Computed values

Within PBE, MgCd₂S₃ (space group P6₃mc) (biaxial ε∥ = -1%, (10-10) plane) is found to have a strain energy per atom of 1.421 meV atom⁻¹ and a ⟨σ∥⟩ (tension positive) of -0.785 GPa.

Within MEAM (force field), L10 FePd (space group P4/mmm) (at 7.5 GPa) is found to have a lowest ω_opt(Γ) (< 0 if imaginary) of 142.6 cm⁻¹.

SrGa2 (space group P6/mmm) was studied in LDA, where its D(E) averaged from about 0.2 eV below to about 0.2 eV above EF equals 0.433 states/eV per atom and its average electron speed at the Fermi level equals 5.605 10⁵ m/s.

Within revPBE, BaCaSn₂O₆ (space group P4/mmm) is found to have a computed minimum direct energy gap of 1.700 eV.

Within r2SCAN, Hf₃Nb₂ (space group P3m1) is found to have a D(E) averaged from about 0.2 eV below to about 0.2 eV above EF of 1.182 states/eV per atom.

Hg₆S₃Te₂Se (space group P31m) was studied in PBE, where its volumetric mass density equals 7.360 g cm⁻³, its lattice parameter along the a axis equals 7.657 Å, its c lattice constant equals 7.260 Å and its mean bond length between the Hg site and its 4 nearest neighbours equals 2.716 Å.

Within r2SCAN, LiBiO₂ (space group P4mm) is found to have an electron effective mass of 0.42 mₑ.

PbGa (space group I-4m2) was studied in PBE, where its volumetric mass density equals 8.612 g cm⁻³, its mean nearest-neighbor separation equals 2.985 Å, its lattice parameter along the a axis equals 5.747 Å, its c lattice constant equals 3.233 Å and its mean bond length between the Ga site and its 6 nearest neighbours equals 3.068 Å.

Within GFN1-xTB (tight binding), Al5PAs4 (space group R3m) is found to have a volume per atom of 21.6 Å^3/atom.

Ga₄Al₂P₃As₃ (space group P3m1) ([11-20] axis strained uniaxially by -1%) was studied in PBEsol, where its electron effective mass equals 0.12 mₑ.

Within rev-vdW-DF2, PtBrCl (space group Cc) is found to have a shortest center-to-vertex distance in the Br coordination polyhedron of 2.437 Å and a maximum first-shell bond length around bromine of 2.437 Å.

Within PET-MAD-S 1.6+D3(BJ) (machine-learned potential), ordered Mg₀.₂Hg₀.₈S (space group I-4) ([110] axis strained uniaxially by +1.5%) is found to have a strain energy per atom of 0.393 meV atom⁻¹ and a σ_uniaxial (tensile > 0) of 0.384 GPa.

Within r2SCAN, CaFe₂B₂O₇ (space group R-3c) is found to have a total magnetic moment per atom of 0.00 μ_B/atom.

Within r2SCAN, GaB5N4P2 (space group Cm) is found to have a computed minimum direct energy gap of 1.690 eV.

Within Stillinger-Weber (force field), ordered CdS₀.₅Se₀.₅ (space group Pmn2₁) is found to have a volume per atom of 26.2 Å^3/atom.

CdZnSSe (space group P3m1) was studied in PET-OMat-S+D3(BJ) (machine-learned potential), where its lowest ω_opt(Γ) (< 0 if imaginary) equals 44.25 cm⁻¹.

InGa₂AlO₆ (space group R3) (biaxial ε∥ = +1%, (0001) plane) was studied in HSE06@PBE, where its computed minimum direct energy gap equals 3.947 eV.

WCo₂Si (space group Fm-3m) was studied in vdW-DF-cx, where its total magnetic moment per atom equals 0.19 μ_B/atom.

Within PBE, Ga₃As₂Sb (space group Cm) ([001] axis strained uniaxially by +0.8%) is found to have a lattice parameter along the a axis of 21.75 Å, a b lattice parameter of 4.182 Å, a c lattice constant of 7.309 Å, a volumetric mass density of 5.104 g cm⁻³, a mean nearest-neighbor separation of 2.530 Å and a shortest center-to-vertex distance in the Ga coordination polyhedron of 2.477 Å.

Within LDA+SOC, LaTl₃ (space group Pm-3m) (lattice parameters set to LaIn₃ values) is found to have a D(E) averaged from about 0.2 eV below to about 0.2 eV above EF of 0.551 states/eV per atom.

TiWAl₆ (space group P4/mmm) (biaxial ε∥ = -2.4%, (001) plane) was studied in EAM (force field), where its volume per atom equals 16.7 Å^3/atom.

Within MACE-MPA-0 (machine-learned potential), tausonite (strontium titanium oxide) (relaxed from Pm-3m) is found to have a volume per atom of 12.3 Å^3/atom. As measured, it has a volume of 11.91 Å³/atom (diffraction).

Within r2SCAN, NaLiSb2Se4 (space group Pmm2) (+2% uniaxial strain along [001]) is found to have a maximum first-shell bond length around lithium of 2.857 Å and an average Poisson strain of -0.300 %.

barium iron tantalate (space group P4/mmm) was studied in PBEsol (remark: not the ground state), where its volume per atom equals 13.1 Å^3/atom.